Simulation summary

hexagonal Zr2ZnC (P63/mmc, hexagonal) by DFT (PBEsol) => minimum optical phonon frequency ω_min at the Γ point (imaginary modes negative) 27.10 cm^-1
MoPt2-type VNi2 by DFT-LDA => cell volume per atom 10.7 Å³ per atom [measured: volume = 11.57 Å³/atom (diffraction)]
tetragonal CoRh2Pt (I-4m2, tetragonal) by SevenNet-0 (machine-learned potential) => elastic constant C44 105.9 GPa, Voigt-Reuss-Hill Poisson ratio ν_VRH 0.371, polycrystalline P-wave velocity 4.981 km/s, speed of sound (shear waves, polycrystal) 2.257 km/s, Debye temperature from elastic wave velocities 315.7 K
orthorhombic Co4Ni (Immm, orthorhombic), +2.4% isotropic strain within the (100) plane by r2SCAN meta-GGA => total magnetic moment per atom 1.64 μ_B/atom
1T-HfS2, -0.75% [11-20] uniaxial strain by rev-vdW-DF2 => cell volume per atom 22.1 Å³ per atom
rhombohedral Na2PbSnCl6 (R3, rhombohedral) by B3LYP+SOC => minimum optical phonon frequency ω_min at the Γ point (imaginary modes negative) 47.08 cm^-1
monoclinic HgMn3STe3 (C2, monoclinic) by DFT (PBEsol) => heat of formation -0.07 eV per atom
orthorhombic MgZn3Se4 (Amm2, orthorhombic) by r2SCAN meta-GGA => heat of formation -0.94 eV per atom
tetragonal Pt4Pd6LiNi (I4/mmm, tetragonal) by DFT (PBEsol) => mean density of states in a window of roughly ±0.4 eV centred on EF 1.364 states/eV per atom, spin polarization near EF -9.50 %, polycrystalline shear modulus in the Voigt-Reuss-Hill approximation 67.97 GPa, E_Hill 183.6 GPa, elastic constant C11 273.0 GPa, elastic constant C12 184.7 GPa
tetragonal Al2Se5 (I4/m, tetragonal) by HSE06 hybrid DFT => computed energy band gap 2.36 eV
HgSiF6 (R-3) by r2SCAN meta-GGA (remark: without LO-TO splitting) => top zone-centre optical mode 709 cm^-1
delafossite ScCuO2 (R-3m, rhombohedral) by RPA@r²SCAN => heat of formation -2.64 eV per atom